Compound & Symmetry & Case & Theory & Volume [Å³/atom] & measured \\
\hline
B2 CoFe & Pm-3m & at 5 GPa & SevenNet-l3i5 (machine-learned potential) & 10.3 & CoFe (Pm-3m) at ambient pressure: volume 11.66 Å³/atom (diffraction) \\
zinc-blende AlAs & F-43m & +1% biaxial strain in the (001) plane & GFN1-xTB (tight binding) & 21.9 & unstrained AlAs (F-43m): volume 22.67 Å³/atom (diffraction) \\
ZrSi3O8 & Fmm2 & - & SevenNet-l3i5 (machine-learned potential) & 21.0 & - \\
trigonal In$_{2}$CS & P3m1 & (0001) biaxial strain, ε = +1% & PBE & 21.8 & - \\
rhombohedral GaInSbAs & R3m & - & vdW-DF-C09 & 29.3 & - \\
TlF & Pm-3m & - & WC & 18.1 & TlF (Pma2): volume 21.63 Å³/atom (diffraction) \\
monoclinic Al$_{4}$P$_{2}$AsSb & Cm & - & PET-OMAD-S (machine-learned potential) & 22.9 & - \\
monoclinic WNbGeSi$_{3}$ & Cm & external pressure of 2 GPa & MACE-MPA-0 (machine-learned potential) & 14.3 & - \\
rock-salt InN & Fm-3m & - & PBEsol & 12.6 & InN (P63mc): volume 15.39 Å³/atom (diffraction) \\
orthorhombic ZnPbBaO$_{3}$ & Imm2 & external pressure of 2.5 GPa & PBEsol & 16.0 & - \\
cubic LaSrAgTeO$_{6}$ & F$\bar{4}$3m & - & PBE & 14.7 & - \\
Ti3NiSi4 & Pm & - & RPBE & 14.6 & - \\